tetragonal W$_{2}$NaO$_{6}$ (No. 83); r²SCAN+U; mass per unit volume: 7.04 g/cm^3; decomposition energy (negative if stable): 16 meV/atom; total DOS at the Fermi energy: 0.11 per eV per atom
tetragonal SnCu$_{4}$S$_{5}$ (No. 119); r²SCAN; magnetic moment per atom: 0.00 Bohr magnetons per atom
orthorhombic CrGaCoO$_{4}$ (No. 74); r²SCAN; magnetic moment per atom: 0.00 Bohr magnetons per atom
trigonal WTl$_{2}$O$_{4}$ (No. 164); HSE; E$_{f}$: -1.60 eV atom⁻¹ [experimental value: WTl2O4 (phase not stated): formation enthalpy -1159 kJ/mol, or -1.716 eV/atom (298 K)]
monoclinic BiLuO$_{4}$ (No. 13); GGA-PBE; mass per unit volume: 9.46 g/cm^3; decomposition energy (negative if stable): 19 meV/atom; energy of cohesion: 5.15 eV atom⁻¹
orthorhombic Ni$_{2}$Ta$_{5}$Ge$_{3}$ (No. 36); r²SCAN; mass per unit volume: 13.34 g/cm^3; decomposition energy (negative if stable): 94 meV/atom; energy of cohesion: 6.40 eV atom⁻¹; total DOS at the Fermi energy: 0.51 per eV per atom
hexagonal Ga$_{4}$YLi (No. 187); r²SCAN; mass per unit volume: 5.63 g/cm^3; decomposition energy (negative if stable): -43 meV/atom; energy of cohesion: 3.41 eV atom⁻¹; total DOS at the Fermi energy: 0.07 per eV per atom
K3Cu2Mn2F12 (C2/m); r²SCAN; E$_{f}$: -2.66 eV atom⁻¹
RbV3O6 (P-1); r²SCAN+U; calculated electronic band gap: 0.62 eV
tetragonal Cu$_{2}$Ba$_{3}$S$_{2}$F$_{4}$ (No. 139); r²SCAN; mass per unit volume: 5.34 g/cm^3; decomposition energy (negative if stable): 11 meV/atom; energy of cohesion: 4.91 eV atom⁻¹
triclinic Li$_{2}$BeH$_{7}$N$_{3}$ (No. 1); HSE; calculated electronic band gap: 5.66 eV
monoclinic V$_{4}$LiO$_{4}$F (No. 11); r²SCAN+rVV10; max. atomic moment: 2.06 μB; magnetisation μ$_{0M}$: 0.00 T; energy advantage of parallel spin alignment over the best alternative arrangement: -439 meV per magnetic atom
orthorhombic BaSiN$_{2}$ (No. 64); r²SCAN+rVV10; average volume per atom: 15.1 Å³ per atom [experimental value: volume 15.09 Å³/atom (150 K, diffraction)]
monoclinic ordered Ba$_{0.5}$Sr$_{0.5}$Al$_{4}$Te$_{7}$ (No. 6); r²SCAN+rVV10; calculated minimum direct band gap: 1.93 eV
NiAs-type VP; r²SCAN; average volume per atom: 14.0 Å³ per atom [experimental value: volume 13.62 Å³/atom (diffraction)]
orthorhombic LiVO$_{6}$S (No. 33); r²SCAN+U; average volume per atom: 11.9 Å³ per atom
cubic CeCs$_{2}$I$_{6}$ (No. 225); GGA-PBE; average volume per atom: 50.8 Å³ per atom
AcBiFe2O6 (Imm2); a study of an altermagnet's splitting in HSE06 (with r²SCAN+U's k-mesh correction) (remark: from a coarse k-mesh); HSE06-calculated average altermagnetic (AM) splitting of opposite-spin bands: 0.051 eV
orthorhombic TiCsF$_{4}$ (No. 53); r²SCAN+U; magnetic moment per atom: 0.00 Bohr magnetons per atom
triclinic MoV$_{2}$O$_{8}$ (No. 1); r²SCAN+rVV10; E$_{f}$: -2.29 eV atom⁻¹
rhombohedral Al$_{3}$CoMn$_{6}$ (No. 166); r²SCAN; magnetic moment per atom: 0.57 Bohr magnetons per atom
ZrTiFe4 (F-43m); r²SCAN; mass per unit volume: 7.11 g/cm^3; decomposition energy (negative if stable): 0 meV/atom; energy of cohesion: 5.05 eV atom⁻¹; total DOS at the Fermi energy: 0.66 per eV per atom
orthorhombic LaCa$_{4}$SbTe$_{4}$ (No. 71); HSE06 under pressure (with PBEsol's cells and pressures); HSE06 minimum direct gap deformation potential dE_g^dir/d ln V: 2.32 eV
monoclinic Ag$_{4}$Li$_{2}$O$_{3}$ (No. 12); GGA-PBEsol; average volume per atom: 13.1 Å³ per atom